Simulation summary

monoclinic BiMnO₃ in C2/c by vdW-DF2 → volume 13.4 Å³ per atom
LiCuVO4 in Imma by r2SCAN+D4 → computed Eg (direct) 1.04 eV [experimental value: optical gap 2.15 eV (single crystal, along b, ellipsometry on cooling)]
tetragonal CeO₄V in I4₁/amd by HSE06 → C33 307 GPa, C44 40.0 GPa, C66 9.5 GPa
half-Heusler MnPtSn in F-43m by r2SCANh → E_form -0.62 eV atom⁻¹
KSb in P21/c, on the r2SCAN+rVV10 structure by DD-r2SCANH with spin-orbit coupling → computed Eg (direct) 1.50 eV [experimental value: band gap 0.9 eV]
K2Mg(CO3)2 in R-3m by r²SCAN → bulk modulus 65 GPa [experimental value: bulk modulus 57 GPa (single crystal, synchrotron single-crystal XRD in a diamond-anvil cell)]
rhombohedral Sb₂Te₃ by r2SCAN+D4 → E_form -0.13 eV atom⁻¹ [experimental value: formation enthalpy -56.5 kJ/mol (rhombohedral, 298 K)]
rock-salt AgF in Fm-3m by r²SCAN → E_form -1.15 eV atom⁻¹ [experimental value: formation enthalpy -205 kJ/mol (at 298 K, from a thermochemical table)]
monoclinic CuHgO₆Se₂ in P2₁/c by HSE06 → spin moment per Cu atom 0.75 Bohr magnetons
zincblende SZn by revTPSS → zone-center transverse-optic mode frequency ωTO 265 1/cm [experimental value: zone-centre TO phonon 274 cm⁻¹ (zincblende)]
Ge by BEEF-vdW → bulk modulus 55 GPa [experimental value: bulk modulus 74.9 GPa (diamond structure, 295 K)]
monoclinic O₁₃V₆ in C2/m by RPBE (remark: it relaxed far from the starting structure) → net magnetic moment μ 0.21 Bohr magnetons per atom
tetragonal CuLaOTe in P4/nmm by vdW-DF3-opt2 → unit-cell edge length a 4.165 Å, lattice constant c 9.256 Å [experimental value: a = 4.181, c = 9.344 Å]
hexagonal BaMnO₃ in P6₃mc by PBE+D3 (remark: without LO-TO splitting) → maximum zone-center phonon frequency (no LO-TO splitting) 653 1/cm [experimental value: highest zone-centre phonon 663 cm⁻¹ (polycrystal, 300 K, infrared reflectivity)]
Bi2I4O13 in P212121 by r2SCAN0 → volume 15.7 Å³ per atom [experimental value: volume 15.62 Å³/atom (163 K, diffraction)]
orthorhombic EuGeS₄Zn in Fddd by r2SCANh → computed Eg (direct) 0.44 eV [experimental value: EuGeS4Zn (orthorhombic, Fdd2): band gap 2.26 eV (single crystal)]